Calculated properties

PET-OMAD-S (machine-learned potential) run on SnO₂ (stannic oxide) (I4₁/amd), at the lattice parameters of TiO₂ (remark: without LO-TO splitting) finished: highest Γ-point phonon frequency = 998 cm^-1 [lab value: unstrained SnO2 (P42/mnm): highest zone-centre phonon = 781 cm⁻¹ (Raman)]
DFT-PBEsol run on HgCdS₂ (P3m1) (remark: without LO-TO splitting) finished: highest Γ-point phonon frequency = 291 cm^-1
MACE-MPA-0 (machine-learned potential) run on MgHfO3 (I4/mcm) (remark: without LO-TO splitting) finished: highest Γ-point phonon frequency = 912 cm^-1
SevenNet-l3i5 (machine-learned potential) run on CoPtSi (P6₃/mmc) (remark: without LO-TO splitting) finished: highest Γ-point phonon frequency = 369 cm^-1
PET-OMat-S (machine-learned potential) run on CoRhNiAl3 (P4mm) (remark: without LO-TO splitting) finished: highest Γ-point phonon frequency = 373 cm^-1
PET-MAD-S 1.6+D3(BJ) (machine-learned potential) run on AlInSb₂ (P-4m2), +2.4% uniaxial deformation along [001] (remark: without LO-TO splitting) finished: highest Γ-point phonon frequency = 314 cm^-1
PET-MAD-S 1.6 (machine-learned potential) run on Ga₂InB₃N₆ (P3m1) (remark: without LO-TO splitting) finished: highest Γ-point phonon frequency = 1241 cm^-1
DFT-r2SCAN run on B1 aluminum nitride (remark: without LO-TO splitting) finished: highest Γ-point phonon frequency = 475 cm^-1 [lab value: AlN (F-43m): highest zone-centre phonon = 646 cm⁻¹ (film, infrared spectroscopic ellipsometry)]
MACE-MPA-0 (machine-learned potential) run on Pt₂AgNi (R-3m) (remark: without LO-TO splitting) finished: highest Γ-point phonon frequency = 235 cm^-1
DFT-r2SCAN run on LiIrAl2 (Fm-3m), on the lattice of LiIrGa2 (remark: without LO-TO splitting) finished: highest Γ-point phonon frequency = 448 cm^-1
SevenNet-0 (machine-learned potential) run on LaPtBi (lanthanum platinum bismuthide) (F-43m), at the lattice parameters of LuPtBi (remark: without LO-TO splitting) finished: highest Γ-point phonon frequency = 139 cm^-1
DFT-PBE run on In₄CdAs₄Se (R3m) (remark: without LO-TO splitting) finished: highest Γ-point phonon frequency = 211 cm^-1